Calculated properties

PET-MAD-S 1.6 (machine-learned potential) run on SbSiSr in R3 finished: V/N = 30 Å^3/atom
DFT-r2SCAN run on scandium aluminum gallium nitride Sc2AlGaN4 in Pmmm finished: V/N = 10 Å^3/atom
rVV10 run on Ge4SeSnTe4 in Cm, -2% biaxial strain in the (100) plane finished: V/N = 29 Å^3/atom
DFT-PBE run on orthorhombic GeNi in Pnma, -3% biaxial strain in the (010) plane finished: V/N = 13 Å^3/atom [lab value: unstrained GeNi (Pnma): volume = 13.40 Å³/atom (diffraction)]
MACE-MPA-0 (machine-learned potential) run on W2IrPt intermetallic in Pmm2, +3% uniaxial strain along [010] finished: V/N = 15 Å^3/atom
MACE-MPA-0 (machine-learned potential) run on GeHfS8Zr2 in P-4m2 finished: V/N = 21 Å^3/atom
SevenNet-0 (machine-learned potential) run on zirconium chromium nitride ZrCrN2 in P-6m2 (remark: not the ground state) finished: V/N = 13 Å^3/atom
DFT-PBE run on ordered Mg0.5Zn0.5O in P4/mmm finished: V/N = 10 Å^3/atom
GFN1-xTB (tight binding) run on indium gallium nitride In5GaN6 in Pmm2, +4.5% biaxial strain in the (001) plane finished: V/N = 17 Å^3/atom
SevenNet-l3i5 (machine-learned potential) run on Cd6SeTe5 in P31m, +1.6% biaxial strain in the (0001) plane finished: V/N = 36 Å^3/atom
revPBE run on ScGaAlN3 in Imm2 finished: V/N = 10 Å^3/atom
PBE+D3(BJ) run on ordered WSe1.75Te0.25 in P3m1, -3% biaxial strain in the (0001) plane finished: V/N = 19 Å^3/atom
DFT-r2SCAN run on cubic perovskite O3SrW finished: V/N = 13 Å^3/atom
DFT-r2SCAN run on titanium germanide TiGe2 in Immm finished: V/N = 16 Å^3/atom [lab value: TiGe2 (Fddd): volume = 15.97 Å³/atom (diffraction)]
CHGNet 0.3.0 (machine-learned potential) run on Ti4C3N in R-3m, -2% biaxial strain in the (0001) plane finished: V/N = 10 Å^3/atom
r2SCAN+D3(BJ) run on hafnium tin sulfide HfSnS4 in P3m1 finished: V/N = 23 Å^3/atom